CdCo2Ge2 (P-3m1); DFT-HSE06; formation energy 0.31 eV per atom
NaRbO (R-3m); DFT-r2SCAN (remark: doubtful); hole mass (harmonic mean over directions) 8.329 m_e
delafossite silver aluminum oxide (R-3m), at a pressure of 1.5 GPa; mTASK; calculated band gap 2.29 eV; vs experiment: AgAlO2 (3-layer polytype, R-3m) at ambient pressure: band gap = 3.2 eV (powder, diffuse reflectance)
PtNaRbH2 (R3m); MACE-MPA-0+D3(BJ) (machine-learned potential) (remark: without LO-TO splitting); highest zone-center phonon 2154 cm⁻¹